First-principles data

Calculations on Cl$_{4}$PbSn (space group Pmn2$_{1}$) with DFT (PBEsol) (remark: doubtful: it includes the strain energy of another functional's geometry) yield a formation energy of -1.11 eV atom⁻¹. Calculations on a Pt$_{\mathrm{Co}}$ center (site 1 of 2) in Co$_{3}$Nb (space group P4/mmm) (16.7% Pt-doped, under -2% (001) epitaxial strain) with DFT (PBE) yield a lattice parameter a of 3.557 Å, a cell parameter along the c axis of 3.831 Å, an average distance from the dopant site to its 12 nearest neighbors of 2.581 Å and an atomic volume change ΔΩ/Ω$_{0}$ of 3.540 %. Calculations on the AgCu$_{2}$Ni (100) surface (space group I$\bar{4}$m2) (3.7 Å slab) with r2SCAN meta-GGA yield a surface energy of 1.48 J/m². With PBE+D3(BJ), we obtain for Be10ZnCdO12 (space group P1) a formation energy of -2.40 eV atom⁻¹. Measurements on Cs2SnI6 (Fm-3m) find a volume of 43.67 Å³/atom (293 K, diffraction). With revPBE+D3(BJ), we obtain for cesium hexaiodostannate (Cs$_{2}$SnI$_{6}$) (space group Fm$\bar{3}$m) a volume per atom of 44.7 Å³ per atom. With DFT (PBE), we obtain for a neutral Vac$_{\mathrm{S}}$ center (site 2 of 2) in Cd$_{3}$S$_{2}$Se (space group P3m1) (24-atom simulation cell) an average outward displacement of the defect's nearest neighbors of -0.179 Å and a maximum atomic displacement in the host lattice of 0.738 Å. Calculations on Al$_{2}$BeNi$_{3}$ (space group Cmmm) with DFT (PBE) yield a volume per atom of 11.1 Å³ per atom. Calculations on Ge$_{5}$Si$_{3}$ (space group P3m1) with optB86b-vdW yield a computed largest energy gap near the Fermi level of 0.299 eV and a computed occupied-unoccupied gap of 0.299 eV. Calculations on Al$_{2}$Ru$_{3}$Si (space group P$\bar{3}$m1) with DFT (PBE) yield a computed band-gap energy of 0.00 eV. With DFT-LDA, we obtain for a P$_{\mathrm{O}}$ center in anatase-type zirconium dioxide (1 in every 20 substituted) a total magnetic moment per cell of 1 Bohr magnetons and a largest on-site spin moment of 0.299 Bohr magnetons. As measured, MgO3Zn2 (alloy, P63mc) has a band gap of 3.99 eV (film, optical transmission). Calculations on MgO$_{3}$Zn$_{2}$ (space group C2/m) with HSE06 hybrid DFT yield a computed largest energy gap near the Fermi level of 3.421 eV and a computed occupied-unoccupied gap of 3.421 eV. With DFT (PBEsol), we obtain for a neutral Al$_{\mathrm{i}}$ center in Al$_{12}$W (space group Im$\bar{3}$) (26-atom cell, Al-rich growth conditions) (remark: doubtful: it includes the strain energy of another functional's geometry) an E$_{form}$ of 1.90 eV.